{"formula": "Hf₂TiIr₃Zn₃", "sg": "Cmcm, #63", "xc": "DFT-r2SCAN", "elastic shear modulus [GPa]": 76, "Young's modulus [GPa]": 200}
{"formula": "ThPtBi", "sg": "F-43m", "xc": "r²SCAN+rVV10", "elastic shear modulus [GPa]": 16, "Young's modulus [GPa]": 46}
{"formula": "HfGeAs", "sg": "P4/nmm", "xc": "DFT-r2SCAN", "elastic shear modulus [GPa]": 72, "Young's modulus [GPa]": 181}
{"formula": "TiTaCN", "sg": "P4/mmm", "xc": "DFT-r2SCAN", "elastic shear modulus [GPa]": 216, "Young's modulus [GPa]": 528}
{"formula": "Sc4AsSe3", "sg": "P-3m1", "xc": "DFT-PBEsol", "elastic shear modulus [GPa]": 56, "Young's modulus [GPa]": 140}
{"formula": "RhTe₂", "sg": "Pnma, #62", "xc": "DFT-PBEsol", "elastic shear modulus [GPa]": 38, "Young's modulus [GPa]": 97}
{"formula": "BiSnTe₃", "sg": "R3̄, #148", "xc": "r²SCAN+rVV10", "elastic shear modulus [GPa]": 13, "Young's modulus [GPa]": 34}
{"formula": "YSeS", "sg": "P2₁/c, #14", "xc": "DFT-r2SCAN", "elastic shear modulus [GPa]": 42, "Young's modulus [GPa]": 106}
{"formula": "SrAu₄Zn", "sg": "P6̄m2, #187", "xc": "DFT-r2SCAN", "elastic shear modulus [GPa]": 17, "Young's modulus [GPa]": 49}
{"formula": "Cu₃ZrO₄", "sg": "C2/m, #12", "xc": "r²SCAN+U", "elastic shear modulus [GPa]": 29, "Young's modulus [GPa]": 78}
{"formula": "BPH6", "sg": "R3", "xc": "r²SCAN+rVV10", "elastic shear modulus [GPa]": 7, "Young's modulus [GPa]": 15}
{"formula": "Hf₂CdN", "sg": "P6₃/mmc, #194", "xc": "DFT-r2SCAN", "elastic shear modulus [GPa]": 86, "Young's modulus [GPa]": 215}
{"formula": "CuNOF₄", "sg": "P1̄, #2", "xc": "r²SCAN+rVV10", "elastic shear modulus [GPa]": 13, "Young's modulus [GPa]": 35}
{"formula": "MnBeB3", "sg": "Pmn21", "xc": "DFT-r2SCAN", "elastic shear modulus [GPa]": 216, "Young's modulus [GPa]": 498}
{"formula": "Mg₃Bi₂", "sg": "I4̄2d, #122", "experimental value": "Mg3Bi2 (P-3m1): shear modulus 13.4 GPa (resonant ultrasound spectroscopy), Young's modulus 36 GPa (by resonant ultrasound spectroscopy)", "xc": "DFT-r2SCAN", "elastic shear modulus [GPa]": 19, "Young's modulus [GPa]": 48}
{"formula": "L12 ZrPt₃", "sg": "Pm3̄m, #221", "xc": "r²SCAN+rVV10", "elastic shear modulus [GPa]": 116, "Young's modulus [GPa]": 301}
{"formula": "Ag2BiNi2V2O8(AsO4)", "sg": "C2/c", "xc": "r²SCAN+U", "elastic shear modulus [GPa]": 36, "Young's modulus [GPa]": 97}
{"formula": "RuTeS", "sg": "P213", "xc": "r²SCAN+rVV10", "elastic shear modulus [GPa]": 100, "Young's modulus [GPa]": 244}
{"formula": "HfNb₃C₄", "sg": "P3̄m1, #164", "xc": "DFT-PBEsol", "elastic shear modulus [GPa]": 179, "Young's modulus [GPa]": 449}
{"formula": "Zn₂Ga₁₀SiAs₂Te₁₃", "sg": "P1, #1", "xc": "DFT-r2SCAN", "elastic shear modulus [GPa]": 16, "Young's modulus [GPa]": 38}
{"formula": "VMoTe₂Cl₆O₃F₇", "sg": "Pm, #6", "xc": "r²SCAN+rVV10", "elastic shear modulus [GPa]": 11, "Young's modulus [GPa]": 29}
{"formula": "BiO₂", "sg": "F4̄3m, #216", "xc": "DFT-r2SCAN", "elastic shear modulus [GPa]": 56, "Young's modulus [GPa]": 143}
{"formula": "Sr₂ReC₂", "sg": "Pnma, #62", "xc": "DFT-PBEsol", "elastic shear modulus [GPa]": 31, "Young's modulus [GPa]": 78}
{"formula": "Li₃P", "sg": "Pm3̄n, #223", "xc": "r²SCAN+rVV10", "elastic shear modulus [GPa]": 45, "Young's modulus [GPa]": 101}
{"formula": "Co₂C", "sg": "Pnnm, #58", "xc": "DFT-r2SCAN", "elastic shear modulus [GPa]": 115, "Young's modulus [GPa]": 299}
{"formula": "MgZn4InAlO8", "sg": "P21/c", "xc": "DFT-r2SCAN", "elastic shear modulus [GPa]": 56, "Young's modulus [GPa]": 149}
{"formula": "SrYZr₂N₄", "sg": "R3̄m, #166", "xc": "DFT-r2SCAN", "elastic shear modulus [GPa]": 134, "Young's modulus [GPa]": 324}
{"formula": "LiAg₂SbSeS₃", "sg": "Pc, #7", "xc": "DFT-r2SCAN", "elastic shear modulus [GPa]": 12, "Young's modulus [GPa]": 33}
{"formula": "Ti₂Ta₂N₅", "sg": "C2/m, #12", "xc": "DFT-r2SCAN", "elastic shear modulus [GPa]": 179, "Young's modulus [GPa]": 441}
{"formula": "ordered Mg₀.₈Zn₀.₂O", "sg": "I4/m, #87", "xc": "DFT-r2SCAN", "elastic shear modulus [GPa]": 120, "Young's modulus [GPa]": 293}
{"formula": "Lu₄As₃Se", "sg": "Cmmm, #65", "xc": "DFT-PBEsol", "elastic shear modulus [GPa]": 61, "Young's modulus [GPa]": 149}
{"formula": "In₂Sn₂Bi", "sg": "Cmcm, #63", "xc": "DFT-r2SCAN", "elastic shear modulus [GPa]": 9, "Young's modulus [GPa]": 24}